DFT results

Calculations on YRh2P2 [P4/nmm] with LDA yield a cell volume per atom of 15.3 Å³ per atom.
Calculations on Bi2Si2O7 [C2/m] (-0.5% biaxial strain in the (001) plane) with HSE06 yield a cell volume per atom of 13.9 Å³ per atom.
In experiments on unstrained Ag3AsO4 (P-43n), the volume is 14.31 Å³/atom (diffraction). Calculations on Ag3AsO4 [P-43n] ((001) biaxial strain, ε = -2%) with PBEsol yield a cell volume per atom of 14.0 Å³ per atom.
Calculations on Cu2Ni [Cmcm] with r²SCAN yield a cell volume per atom of 11.0 Å³ per atom.
Calculations on YPS [Pnma] with PBEsol yield a cell volume per atom of 18.9 Å³ per atom.
With PBEsol, we obtain for half-Heusler BiNiEr [F-43m] a cell volume per atom of 21.7 Å³ per atom.
With SevenNet-l3i5 (machine-learned potential), we obtain for the lithium aluminum hafnium oxide LiAlHf2O6 [Pmm2] a cell volume per atom of 12.9 Å³ per atom.
Calculations on intermetallic Ru9Ni [P-6m2] ((0001) biaxial strain, ε = -3.6%) with PBEsol yield a cell volume per atom of 12.4 Å³ per atom.